[PET-OMAD-S (machine-learned potential)] breithauptite (nickel antimonide) (P63/mmc, #194): elastic modulus C44 = 64.42 GPa, ν (Hill average) = 0.298, v_L (polycrystal) = 4.558 km s⁻¹, aggregate shear-wave velocity V_S = 2.445 km s⁻¹, Debye temperature from elastic constants = 316.9 K
[PBEsol] rock-salt BaSe (Fm-3m), at 6 GPa: elastic modulus C44 = 12.09 GPa, ν (Hill average) = 0.323, v_L (polycrystal) = 4.199 km s⁻¹, aggregate shear-wave velocity V_S = 2.149 km s⁻¹, Debye temperature from elastic constants = 227.4 K
[EAM (force field)] tetragonal WMoCuAl5 (P4/mmm, #123): elastic modulus C44 = 44.85 GPa, ν (Hill average) = 0.347, v_L (polycrystal) = 4.798 km s⁻¹, aggregate shear-wave velocity V_S = 2.324 km s⁻¹, Debye temperature from elastic constants = 307.5 K
[PET-OMAD-S (machine-learned potential)] defect chalcopyrite CdGa2Te4 (I-4): elastic modulus C44 = 26.02 GPa, ν (Hill average) = 0.246, v_L (polycrystal) = 3.018 km s⁻¹, aggregate shear-wave velocity V_S = 1.751 km s⁻¹, Debye temperature from elastic constants = 183.5 K
[PET-OMAD-S (machine-learned potential)] hexagonal lanthanum oxide, at 2 GPa (remark: doubtful: it relaxed to a cell whose proportions differ from the given one's by over 8%): elastic modulus C44 = 31.57 GPa, ν (Hill average) = 0.255, v_L (polycrystal) = 5.283 km s⁻¹, aggregate shear-wave velocity V_S = 3.031 km s⁻¹, Debye temperature from elastic constants = 401.4 K; vs expt.: La2O3 (P-3m1) at ambient pressure: Debye temperature = 433 K
[PET-OMAD-S (machine-learned potential)] trigonal MgCd2Te3 (P3m1, #156): elastic modulus C44 = 9.96 GPa, ν (Hill average) = 0.361, v_L (polycrystal) = 3.245 km s⁻¹, aggregate shear-wave velocity V_S = 1.515 km s⁻¹, Debye temperature from elastic constants = 156.9 K
[PET-OMAD-S (machine-learned potential)] trigonal Pb2SnSTe2 (P-3m1, #164): elastic modulus C44 = 43.12 GPa, ν (Hill average) = 0.293, v_L (polycrystal) = 3.176 km s⁻¹, aggregate shear-wave velocity V_S = 1.720 km s⁻¹, Debye temperature from elastic constants = 183.9 K
[PBEsol] tetragonal RbN2 (I4/mmm, #139): elastic modulus C44 = 4.94 GPa, intraband plasma frequency ω_p (isotropic average) = 3.461 eV, ħω_p,ab = 2.951 eV, ħω_p,c = 4.304 eV, (ρλ)_avg over directions = 16.65 10⁻¹⁶ Ω m², ρλ perpendicular to the c-axis = 22.88 10⁻¹⁶ Ω m²
[PBEsol] rock-salt rubidium bromide: elastic modulus C44 = 3.98 GPa, ν (Hill average) = 0.287, v_L (polycrystal) = 2.608 km s⁻¹, aggregate shear-wave velocity V_S = 1.426 km s⁻¹, Debye temperature from elastic constants = 138.2 K; vs expt.: C44 = 3.8 GPa (295 K), Poisson's ratio = 0.267 (298.15 K), longitudinal speed of sound = 2.587 km/s (NaCl structure, polycrystal, derived from elastic constants and density, VRH average), transverse speed of sound = 1.403 km/s (isotropic speed), Debye temperature = 135 K (calorimetric)
[SevenNet-0 (machine-learned potential)] tetragonal TiHfCP (P4/mmm, #123): elastic modulus C44 = 75.46 GPa, ν (Hill average) = 0.261, v_L (polycrystal) = 6.655 km s⁻¹, aggregate shear-wave velocity V_S = 3.784 km s⁻¹, Debye temperature from elastic constants = 512.1 K
[PBE] CsCl-type RuGa: elastic modulus C44 = 109.1 GPa, ν (Hill average) = 0.303, v_L (polycrystal) = 5.633 km s⁻¹, aggregate shear-wave velocity V_S = 2.997 km s⁻¹, Debye temperature from elastic constants = 414.9 K
[PBEsol] cubic Li2PtGa (F-43m, #216): elastic modulus C44 = 67.10 GPa, ν (Hill average) = 0.326